r²SCAN predicts that Zr3Ni2PtAl3 (P-62m) has a bulk modulus B of 151 GPa. r²SCAN predicts that orthorhombic BIrLi (Fddd) (spin polarisation off) has a bulk modulus B of 173 GPa. r²SCAN predicts that Cd5Zn3Se4S4 (P-4) has a bulk modulus B of 61 GPa. GGA-PBE predicts that monoclinic CaNi2Sn2 (P21/m) has a bulk modulus B of 78 GPa. r²SCAN gives cubic AgInLi2 (F-43m) a bulk modulus B of 49 GPa. r²SCAN predicts that tetragonal NbPSi (P4/nmm) has a bulk modulus B of 174 GPa. Experimentally, HgO (Pnma) has a bulk modulus of 44 GPa. r²SCAN gives orthorhombic HgO a bulk modulus B of 41 GPa. Measurements on Cr (Im-3m) find a bulk modulus of 160.1 GPa (293 K). GGA-PBE predicts that α-Cr has a bulk modulus B of 186 GPa. r2SCAN+rVV10 gives monoclinic CuH2MnO4 (Pm) a bulk modulus B of 126 GPa. GGA-PBE predicts that monoclinic B4Co3LaNi (P2) has a bulk modulus B of 198 GPa. r²SCAN predicts that orthorhombic BeNiTi (Pnma) (spin polarisation off) has a bulk modulus B of 158 GPa. r²SCAN predicts that cubic AuBiCs6F (F-43m) has a bulk modulus B of 8 GPa. r²SCAN predicts that orthorhombic AgNaO2 (Cmcm) has a bulk modulus B of 50 GPa. r²SCAN predicts that Zr3Ti3B2S4 (P3m1) has a bulk modulus B of 152 GPa. r²SCAN gives rhombohedral Br3GeRb (R3m) a bulk modulus B of 9 GPa. r²SCAN gives MgZn2-type Os2Zr a bulk modulus B of 280 GPa. Measurements on FeAsS (P21/c) find a bulk modulus of 123 GPa (powder, synchrotron X-ray diffraction in a diamond anvil cell to 28.2 GPa). r²SCAN gives FeAsS (P21/c) a bulk modulus B of 152 GPa. r2SCAN+U gives CrWO3F3 (P1) a bulk modulus B of 32 GPa. r²SCAN predicts that rhombohedral MgNiO3 (R-3) (spin polarisation off) has a bulk modulus B of 187 GPa. r2SCAN+rVV10 gives monoclinic CuLiO2 (C2/m) a bulk modulus B of 97 GPa. r²SCAN gives rhombohedral Be2CTh2 (R-3m) a bulk modulus B of 96 GPa. r²SCAN predicts that orthorhombic Ba6Ga4O15Pr2 (Cmc21) (spin polarisation off) has a bulk modulus B of 94 GPa. r²SCAN gives hexagonal B6NbW2 (P6/mmm) a bulk modulus B of 316 GPa. r²SCAN predicts that ThMgAl (I4/mmm) has a bulk modulus B of 65 GPa. r²SCAN predicts that hexagonal La2O2S (P-3m1) (no spin) has a bulk modulus B of 104 GPa. r2SCAN+rVV10 gives KNaSi8 (P2/m) a bulk modulus B of 33 GPa. r²SCAN predicts that rhombohedral B6ScV2 (R-3m) has a bulk modulus B of 254 GPa. In experiments on O2Pt (Pa-3), the bulk modulus is 314 GPa. r²SCAN gives β-O2Pt (Pnnm) a bulk modulus B of 237 GPa. r²SCAN predicts that K2HgIn2O5 (P-1) has a bulk modulus B of 65 GPa. r²SCAN gives CrB-type GeY a bulk modulus B of 85 GPa. r²SCAN gives Pd3Sn7Sb2 (P-3m1) a bulk modulus B of 74 GPa. r2SCAN+rVV10 predicts that orthorhombic AuKO2 (Cmcm) has a bulk modulus B of 40 GPa.